Computed values

According to r²SCAN, NaZnAsO4 (space group I-4) (-2% uniaxial strain along [100]) has a volume of 14 Å³ per atom.
According to rMS-RPBEl, GaAl3P3As (space group Pm) has a volume of 22 Å³ per atom.
At the r²SCAN level, Sc2S3 (scandium sesquisulfide) (space group C2/m, No. 12) (-2.25% uniaxial strain along [010]) shows a volume of 21 Å³ per atom.
At the rVV10 level, Zr3S5Te (space group P3m1) (at 3 GPa) shows a volume of 23 Å³ per atom.
At the PBEsol level, CrGaV2O8 (space group C2/m) shows a volume of 11 Å³ per atom.
According to r2SCAN+D3(BJ), NS2O (space group P-1) (at 4 GPa) has a volume of 15 Å³ per atom.
According to PBEsol, TiNbV4 (space group F-43m, No. 216) has a volume of 15 Å³ per atom.
At the MACE-MPA-0 (machine-learned potential) level, HfNb2Au9 (space group P-3m1) shows a volume of 18 Å³ per atom.
According to LDA, 1T-niobium diselenide (space group P-3m1, No. 164) (+0.75% uniaxial strain along [1-100]) has a volume of 20 Å³ per atom. As measured, unstrained NbSe2 (P-6m2) has a volume of 22.24 Å³/atom (diffraction).
At the r²SCAN level, ZrPtCoAl (space group F-43m, No. 216) (remark: not the ground state) shows a volume of 16 Å³ per atom.
According to PET-MAD-S 1.6+D3(BJ) (machine-learned potential), Au2Ga2Se3Te (space group C2, No. 5) has a volume of 25 Å³ per atom.
According to BEEF-vdW, CuHg2InSe4 (space group I-4, No. 82) (+1% biaxial strain in the (001) plane) has a volume of 29 Å³ per atom.